Computed values

1. InGaAlN3 (11-20) in P3m1, 9.9 Å thick film: PBE+D3 calculated smallest direct gap 0.998 eV
2. alpha-quartz GeO2 in P3221, (0001) surface, 9.4 Å film: DFT (PBEsol) calculated smallest direct gap 3.092 eV [measured: bulk GeO2 (hexagonal, quartz type, P3121): band gap 6.6 eV]
3. CdZnCl4 in C2/m: r2SCAN+D3(BJ) calculated smallest direct gap 4.519 eV
4. alpha-quartz silica (0001) in P3_221, 7.4 Å thick film: PBE+D3 calculated smallest direct gap 3.501 eV [measured: bulk SiO2 (P42/mnm): optical gap 8.75 eV (single crystal, 290 K, optical absorption threshold)]